First-principles data

compound	space group	case	functional	remark	result	measured
tetragonal Mg$_{2}$Na$_{2}$PSb	P4mm	-	TPSSh	-	calculated direct band gap 1.513 eV	-
orthorhombic NbReMo$_{2}$Se$_{8}$ (niobium rhenium molybdenum selenide)	Pmm2	(010) plane strained biaxially by -1.5%	rVV10	-	cell volume per atom 20.9 A^3/atom	-
cubic Ag$_{2}$LiRhH$_{6}$ (silver lithium rhodium hydride)	Fm-3m	-	DFT (r2SCAN)	-	m$_{e}$* 0.83 m0	-
wurtzite InP	P63mc	+1% uniaxial strain along [1-100]	GFN1-xTB (tight binding)	-	total energy per atom referenced to zero strain 0.600 meV per atom; uniaxial stress (+ tensile, − compressive) 0.728 GPa	-
trigonal InVSbF$_{6}$	P3	(0001) plane strained biaxially by -1%	PBEsol+DMFT	-	largest long-lived d-shell local moment in the paramagnetic state 2.971 Bohr magnetons; highest instantaneous on-site magnetic moment of the d electrons 3.005 Bohr magnetons	-
trigonal Pt$_{3}$Se$_{4}$Te$_{2}$	P3m1	uniaxially strained by +1.6% along [11-20], zero transverse strain	r2SCAN+D3(BJ)	without LO-TO splitting	highest-frequency Γ mode without LO–TO splitting 216 cm^-1	-
monoclinic HfK$_{2}$F$_{4}$BrCl	Cm	at 6 gigapascals	EV93	-	orientationally averaged electronic relative permittivity ε$_{r}$,∞ 2.644; n$_{∞}$ (orientational average) 1.626	-
Na4ZnAs2	R-3m	-2.4% biaxial strain in the (0001) plane	DFT (r2SCAN)	-	lowest optical phonon frequency at Γ (imaginary shown as negative) 43.10 cm^-1	-
WCdInF6	P312	-	PET-OMat-S (machine-learned potential)	doubtful: it relaxed to a cell whose proportions differ from the given one's by over 8%	elastic stiffness constant C$_{11}$ -10.55 GPa; elastic stiffness constant C$_{12}$ 41.42 GPa; elastic stiffness constant C$_{13}$ 4.82 GPa; elastic stiffness constant C$_{33}$ 11.78 GPa; elastic stiffness constant C$_{44}$ -2.92 GPa	-
chalcopyrite MgSiP2	I-42d	-	hybrid DFT (HSE06)	-	calculated E$_{gap}$ 2.00 eV	band gap = 2.34 eV (chalcopyrite, UV-vis-NIR transmittance)
orthorhombic PtGe	-	(001) plane strained biaxially by -3%	HSE12s	-	cell volume per atom 15.7 A^3/atom	unstrained PtGe (Pnma): volume = 16.14 Å³/atom (diffraction)
1T-HfSe$_{2}$	-	(0001) plane strained biaxially by -1.2%	rVV10	-	cell volume per atom 25.3 A^3/atom	-
RhSb	P63/mmc	-	PBEsol+DMFT	-	largest long-lived d-shell local moment in the paramagnetic state 0.063 Bohr magnetons; highest instantaneous on-site magnetic moment of the d electrons 1.137 Bohr magnetons; mass enhancement factor 1.071	-
TiTaMo2	F-43m	-	DFT-PBEsol	-	elastic-constant Debye temperature T$_{D}$ 333.1 K	-
AuAl6Si2	P-62m	-	rVV10	-	calculated E$_{gap}$ 0.00 eV	-
trigonal MoTaCSe$_{2}$	P3m1	-	r2SCAN+D3(BJ)	-	cell volume per atom 16.7 A^3/atom	-
cubic intermetallic RuPd$_{3}$Al$_{4}$	Im-3m	-	DFT (r2SCAN)	-	ΔE$_{f}$ -0.89 eV atom⁻¹	-
monoclinic NaTlCdSe$_{2}$ (sodium thallium cadmium selenide)	C2/m	-	optB88-vdW	-	cell volume per atom 28.7 A^3/atom	-
BaPbF6	R-3m	-	DFT-PBEsol	-	ε(0) 12.0	-
tetragonal NiPtSi$_{4}$ (nickel platinum silicide)	P4/mmm	-	PBEsol+DMFT	-	calculated E$_{gap}$ 0.00 eV	-
tetragonal intermetallic Co$_{2}$Pt$_{2}$NiAl	P4mm	-	DFT (r2SCAN)	without LO-TO splitting	highest-frequency Γ mode without LO–TO splitting 331 cm^-1	-
trigonal CrSeTe	P3m1	-	PBEsol+DMFT	-	largest long-lived d-shell local moment in the paramagnetic state 2.950 Bohr magnetons; highest instantaneous on-site magnetic moment of the d electrons 3.260 Bohr magnetons	-
orthorhombic Zr$_{2}$Zn$_{3}$Si (zirconium zinc silicide)	Pmm2	-	DFT-PBEsol	-	lowest optical phonon frequency at Γ (imaginary shown as negative) 94.05 cm^-1	-
monoclinic intermetallic Pt$_{2}$CoNi	C2/m	-	SevenNet-l3i5 (machine-learned potential)	-	ΔE$_{f}$ -0.04 eV atom⁻¹	-